First-principles data

tetragonal PPbPt5 [P4/mmm, No. 123], +2.4% equibiaxial strain in (110) / HSEsol+SOC / calculated energy gap: 0.00 eV
Ta2NbIr3Ga3 [Amm2], on the lattice of Ta2NbIr3Al3 / r2SCAN meta-GGA / average nearest-neighbor distance ⟨dNN⟩: 2.664 Å / average distance from the Ga site to its 12 nearest neighbors: 2.818 Å
orthorhombic BiC2Pb3Y8 [Amm2, No. 38], +0.8% equibiaxial strain in (001) / DFT (PBEsol) / average DOS within approximately ±0.4 eV of the Fermi level: 0.448 states/eV per atom / total energy per atom referenced to zero strain: 1.651 meV atom⁻¹ / direction-averaged in-plane stress σip (positive for tension): 1.281 GPa
tetragonal Pt4Rh5 [I4/mmm, No. 139] / SevenNet-l3i5 (machine-learned potential) / average volume per atom: 14.9 Å^3/atom
tetragonal Br2Cl2CrK2 [I4/mmm, No. 139] / DFT (PBEsol) / average DOS within approximately ±0.2 eV of the Fermi level: 0.141 states/eV per atom / spin polarisation in the vicinity of the Fermi level: 100 % / maximum local spin moment: 3.412 Bohr magnetons
AlH3 [R-3c], at 15 GPa / DFT (PBEsol) / effective mass of electrons: 0.33 m_e
trigonal Al2In2STe3 [P3m1, No. 156], +2% biaxial strain parallel to (0001), zero out-of-plane strain / r2SCAN+D3(BJ) / hole effective mass mh* harmonically averaged over directions: 0.295 m_e / total energy per atom referenced to zero strain: 6.715 meV atom⁻¹ / direction-averaged in-plane stress σip (positive for tension): 1.678 GPa
monoclinic B2LiNaP4Rb4 [Cm, No. 8] / DD-RSH-CAM / calculated energy gap: 3.05 eV
tetragonal BaCs2F4 [I4/mmm, No. 139] / DFT (PBEsol) / average volume per atom: 26.8 Å^3/atom
cubic Cl6Cs2CuSb / GAM / heat of formation: -1.30 eV per atom
tetragonal cobalt tantalate [P42/mnm, No. 136] / r2SCAN meta-GGA / calculated energy gap: 1.58 eV; vs experimental value: band gap 3.22 eV (trirutile, powder, UV-Vis diffuse reflectance)
orthorhombic AgCo4Cu [Amm2, No. 38] / BLYP / average DOS within approximately ±0.2 eV of the Fermi level: 1.070 states/eV per atom / spin polarisation in the vicinity of the Fermi level: -71.97 % / maximum local spin moment: 1.669 Bohr magnetons
CeSF [P4/nmm], +1.5% biaxial strain in the (001) plane / OFR2 / spin polarisation in the vicinity of the Fermi level: 97.40 % / maximum local spin moment: 0.901 Bohr magnetons
B8 magnesium telluride / DFT-LDA / effective mass of electrons: 0.26 m_e
cubic vanadium monoxide [F-43m, No. 216] / PBEsol+DMFT (remark: not the ground state) / calculated energy gap: 0.00 eV
tetragonal BrCN [P4/nmm, No. 129] / OFR2 / calculated energy gap: 5.16 eV
BaLu2O4 [Fd-3m] / MACE-MPA-0 (machine-learned potential) / average volume per atom: 16.8 Å^3/atom
hexagonal tantalum(IV) sulfide [P-6m2, No. 187] / BEEF-vdW / average DOS within approximately ±0.4 eV of the Fermi level: 0.641 states/eV per atom
rhombohedral BeCd6Te7 [R3, No. 146] / r2SCAN meta-GGA / average volume per atom: 33.1 Å^3/atom
orthorhombic NiPtW2 [Pmmm, No. 47] / DFT (PBEsol) / average volume per atom: 14.1 Å^3/atom
beta-zinc pyrovanadate, -4.5% equibiaxial strain in (001) / HSEsol / calculated smallest direct gap: 3.881 eV
AuCu3-type In3U / mBEEF / average DOS within approximately ±0.4 eV of the Fermi level: 0.651 states/eV per atom / maximum local spin moment: 2.595 Bohr magnetons; vs experimental value: ordered moment 1 μB (AuCu3 type, for U, neutron diffraction or Mössbauer)
triclinic C9H9NO2 [P-1, No. 2], +1.2% equibiaxial strain in (001) / DD-RSH-CAM / calculated energy gap: 5.75 eV
cubic IrRe3 [Pm-3m, No. 221] / PET-OMat-S (machine-learned potential) / bulk modulus B: 347 GPa
Pb3YTe4 [Cmmm] / DFT (PBEsol) (remark: without LO-TO splitting) / highest optical phonon frequency at Γ: 144 cm-1
orthorhombic manganese ditelluride [Cmce, No. 64] / SOGGA11 / calculated energy gap: 0.00 eV
trigonal Bi4P2Se3 [P-3m1, No. 164], with the lattice vectors of Bi4As2Se3 / HSE06+D3 / average nearest-neighbor distance ⟨dNN⟩: 2.857 Å / average distance from the P site to its 6 nearest neighbors: 2.934 Å
monoclinic C4H3BrN2 [P21/c, No. 14] / HSE06+D3(BJ) / calculated smallest direct gap: 4.602 eV
orthorhombic BeMgP4PbSn [Ama2, No. 40] / PET-OMAD-S+D3(BJ) (machine-learned potential) / average volume per atom: 21.8 Å^3/atom
Ta6O [C2/m] / r2SCAN meta-GGA / heat of formation: -0.60 eV per atom
tetragonal Ga5IrZr [P4/mmm, No. 123], -2% equibiaxial strain in (001) / r2SCAN meta-GGA / calculated energy gap: 0.00 eV
InAl2Ga2Sb5 [P1] / HSE06 hybrid DFT / heat of formation: -0.25 eV per atom